Simulation summary

r²SCAN predicts that Pr7Hg3 (P63mc, #186) has a volume of 33.0 Å³/atom.
Measurements on MoNiP (P-62m) find a volume of 12.24 Å³/atom (diffraction). r²SCAN gives MoNiP (P-62m, #189) a volume of 12.1 Å³/atom.
r²SCAN gives Ba2Ir3O8 (R-3m, #166) a volume of 15.3 Å³/atom.
HSE06 predicts that MgBeGe2P4 (I-4) has a volume of 19.7 Å³/atom.
When CuGaO2 (R-3m) is measured, the volume is 11.32 Å³/atom (diffraction). HSE06 gives alpha-copper gallium oxide a volume of 11.0 Å³/atom.
Experiment gives NiSi (Pnma) a volume of 12.09 Å³/atom (diffraction). PBEsol predicts that MnP-type nickel monosilicide (Pnma, #62) has a volume of 11.8 Å³/atom.
r²SCAN gives Fe5Co (Cmmm, #65) a volume of 11.5 Å³/atom.
r²SCAN+rVV10 gives Y5CdTe4 (I4/m) a volume of 29.1 Å³/atom.